1. MgRh2Si in P4/mmm, no. 123: HSEsol D(E) averaged from about 0.4 eV below to about 0.4 eV above EF 0.277 states/eV per atom
2. Ag8In3 in C2/m, (100) surface, 9.0 Å film: HSE06 (remark: doubtful) D(E) averaged from about 0.2 eV below to about 0.2 eV above EF 0.364 states/eV per atom
3. HSbS2 in P-1, no. 2, neutral antisite Sb on the S sublattice (SbS) (next to 1 H), 32 atoms per supercell: r2SCAN+D3(BJ) (remark: doubtful) total spin magnetic moment of the cell 0.333 μB, maximum atom-resolved spin moment 0.063 μB
4. 2H β-gallium monoselenide, Ni at the Se position (NiSe), sublattice concentration 1/16: HSE06 calculated maximum bandgap in the neighbourhood of the Fermi energy 1.122 eV, calculated energy gap between occupied and unoccupied states 1.122 eV; vs experimental value: undoped GaSe (P63/mmc): band gap = 2.0 eV
5. TaW3S3Se5 in Cm, no. 8, neutral antisite Ta on the W sublattice (TaW) (next to 1 S and 5 Se), vs. pure elements, 24 atoms/cell: rVV10 ΔEf -0.7 eV
6. K2Sb2STe3 in P1: GGA-PBEsol V/N 36 Å³/atom
7. MgSnSb2 in I-42d, no. 122: HSE06 calculated maximum bandgap in the neighbourhood of the Fermi energy 1.049 eV, calculated energy gap between occupied and unoccupied states 1.049 eV
8. HoAsO4 in I41/amd: MS1 net spin moment 0.7 μB per atom